Crystal & Space group & Case & Method & Result & observed \\
\hline
Sr$_{2}$ZnGe$_{2}$OS$_{6}$ & P-42$_{1}$m, #113 & - & vdW-DF3-opt2 & mean atomic volume 22.7 Å^3/atom & volume 22.92 Å³/atom (293 K, diffraction) \\
La$_{2}$AgCu & Pmn2$_{1}$, #31 & (100) slab, 7.0 Å thick film & BLYP & DOS within ~0.2 eV of E$_{F}$ 1.129 states/eV per atom & - \\